Calculated properties

According to vdW-DF-cx, CsDyZnTe₃ (Cmcm) has an enthalpy of formation of -1.1 eV per atom.
According to r2SCAN0, farringtonite Mg3(PO4)2 (P21/c) has an enthalpy of formation of -2.9 eV per atom. In the lab, it shows a formation enthalpy of -3780 kJ/mol (powder, 298 K, tabulated thermochemical value).
According to HSE06+D3, wurtzite InN (P6₃mc) (remark: the highest of several in any direction) has a longitudinal-optical (LO) phonon frequency at the Brillouin zone center of 632 cm^-1. When InN (P63mc) is measured, the zone-centre LO phonon is 593 cm⁻¹ (wurtzite, 300 K, E1, Raman scattering).
According to GGA-PBE, Pd3Pb (Pm-3m) has an enthalpy of formation of -0.3 eV per atom. As measured, it has a formation enthalpy of -118.4 kJ/mol (high-temperature direct synthesis calorimetry).
According to G0W0@PBE, AgBiP₂S₆ (P-1) (based on the r²SCAN-rVV10 crystal structure) has a calculated energy gap of 1.9 eV. Experimentally, it has a band gap of 1.7 eV (powder, 295 K, diffuse reflectance).
At the r2SCAN+D3 level, skutterudite RhSb₃ shows a bulk modulus of 102 GPa. As measured, it has a bulk modulus of 95 GPa (skutterudite, powder, 298 K, Birch fit below 10 GPa, B0' fixed at 6, high-pressure XRD).
At the vdW-DF-cx, under hydrostatic pressure level, FeOCl (Pmmn) shows a bulk modulus of 17 GPa. In experiments on it, the bulk modulus is 45 GPa (FeOCl type, 6 K, XRD equation of state).
According to PBE+D3, hexagonal TiB₂ has a bulk modulus of 269 GPa. Measurements on it find a bulk modulus of 244 GPa.
At the vdW-DF-cx level, ScCl3 (R-3) shows a length of lattice vector a of 6.342 Å and a c of 18.009 Å. As measured, it has a = 6.384, c = 17.78 Å (BiI3 type).
According to GGA-PBE, rhombohedral AgTaO₃ (R3c) has a volume of 12 Å3/atom. In the lab, it shows a volume of 12.10 Å³/atom (diffraction).
According to HSE, LiMgVO₄ (Cmcm) has an enthalpy of formation of -2.6 eV per atom.
According to r2SCAN+D3, orthorhombic CsPbBr₃ (Pnma) has a G_iso of 7.05 GPa, a tensile modulus (isotropic) of 18.9 GPa, a Poisson coefficient ν in the isotropic approximation of 0.337, a C11 of 30.8 GPa, a C12 of 13.0 GPa and a C13 of 18.4 GPa. Experiment gives CsPbBr3 (Pnma) a Young's modulus of 15.8 GPa.
At the LAK level, Co₂FeSi (Fm-3m) shows a net magnetic moment μ of 1.5 μB/atom. In the lab, it shows a saturation moment per atom of 1.482 μB (powder, 4.2 K, SQUID magnetometry).
At the BLYP level, alpha-MoSi₂ shows a volume of 14 Å3/atom. As measured, it has a volume of 13.42 Å³/atom (diffraction).
According to HSE, Tl₃AsSe₃ (R3m) has a C33 of 17.4 GPa, a C44 of 4.0 GPa and a C66 of 4.1 GPa. In experiments on Tl3AsSe3 (R3m), the C33 is 37.2 GPa (acoustic velocity) and the C44 is 8.15 GPa (acoustic velocity).
At the r2SCAN, at 300 K with vibrations level, MAX-phase Cr₂AlC shows a volume of 11 Å3/atom.